First-principles data

When unstrained Sr2MgMoO6 (I4/m) is measured, the band gap is 2.7 eV (powder, diffuse reflectance). At the r²SCAN+D3(BJ) level, tetragonal Sr2MgMoO6 (-1.2% uniaxial strain along [100]) shows a computed smallest valence-to-conduction band gap at the same k-point of 2.615 eV. According to rev-vdW-DF2, RuBi2 [Pnnm, orthorhombic] has an electronic density of states near the Fermi level (within about 0.2 eV) of 0.293 states/eV per atom, a shear modulus (VRH average) of 53.79 GPa, a Hill Young's modulus E_H of 134.7 GPa, a Poisson's ratio ν_H in the Hill approximation of 0.252, a speed of sound (longitudinal, polycrystalline) of 3.776 km s⁻¹ and an isotropic aggregate V_S of 2.174 km s⁻¹. At the r2SCAN level, In3GaS6 [R3, rhombohedral] (+3% biaxial strain in the (0001) plane) shows a strain component in the direction normal to (0001) of -2.431 %. At the PBE level, a freestanding sheet of CuBr2 (remark: doubtful) shows an electronic density of states near the Fermi level (within about 0.2 eV) of 0.567 states/eV per atom. According to optB88-vdW, Pb8S3Se5 [Pm, monoclinic] (+0.8% biaxial strain in the (001) plane) has a computed VBM–CBM gap of 0.43 eV. According to SCAN, AgIn2 [C2/m, monoclinic] has an electronic density of states near the Fermi level (within about 0.2 eV) of 0.354 states/eV per atom and an average electron speed at the Fermi level of 11.63 10⁵ m/s. According to PBEsol, RuCo2NiSi4 [R-3m, rhombohedral] (-2.4% uniaxial strain along [11-20]) has an electronic density of states near the Fermi level (within about 0.2 eV) of 0.389 states/eV per atom. According to TPSS, a sheet of C (+2.4% biaxial strain in its plane) has an elastic strain energy of 35.85 meV atom⁻¹ and a mean in-plane 2D stress (positive = tensile) of 8.877 N/m. At the r2SCAN level, VNbC2 [P-6m2, hexagonal] (remark: without LO-TO splitting) shows a highest phonon wavenumber at q = 0 (without LO–TO splitting) of 650 cm⁻¹. According to PBE, Cu2Al2SSe3 [C2, monoclinic] has an average Al-site bond length (4 nearest neighbors) of 2.395 Å. According to vdW-DF-C09, VMoSe5 [I4mm, tetragonal] has an electronic density of states near the Fermi level (within about 0.2 eV) of 0.699 states/eV per atom. According to PBE, NaAgClBr [R3m] (+2% biaxial strain in the (0001) plane) has a lowest q = 0 optical phonon frequency ν_opt (minus sign if imaginary) of 50.87 cm⁻¹ and a mean electronic dielectric constant ε_∞ of 3.626.